{"compound": "ordered Si0.5Sn0.5", "space_group": "F-43m", "method": "GFN1-xTB (tight binding)", "theoretical Vickers hardness (Hv, empirical model) [GPa]": 3.563, "aggregate compressional wave velocity VP [km s⁻¹]": 4.636, "transverse wave speed cT in a polycrystalline solid [km s⁻¹]": 2.306, "ΘD (elastic) [K]": 255.3}
{"compound": "zinc-blende gallium(III) nitride", "space_group": "F-43m", "method": "DFT-LDA", "theoretical Vickers hardness (Hv, empirical model) [GPa]": 16.85, "aggregate compressional wave velocity VP [km s⁻¹]": 7.465, "transverse wave speed cT in a polycrystalline solid [km s⁻¹]": 4.230, "ΘD (elastic) [K]": 626.8, "expt.": "Knoop hardness = 1830 kgf/mm², or 17.95 GPa (zincblende); GaN (P63mc): longitudinal speed of sound = 7.8 km/s (from the single-crystal elastic constants), transverse speed of sound = 4.44 km/s (from the single-crystal elastic constants), Debye temperature = 600 K (298 K)"}
{"compound": "cubic indium(III) nitride", "method": "r2SCAN meta-GGA", "theoretical Vickers hardness (Hv, empirical model) [GPa]": 8.353, "aggregate compressional wave velocity VP [km s⁻¹]": 5.590, "transverse wave speed cT in a polycrystalline solid [km s⁻¹]": 2.846, "ΘD (elastic) [K]": 379.5, "expt.": "InN (P63mc): Vickers hardness = 11.2 GPa; InN (wurtzite, P63mc): Debye temperature = 660 K (calorimetric, calorimetry)"}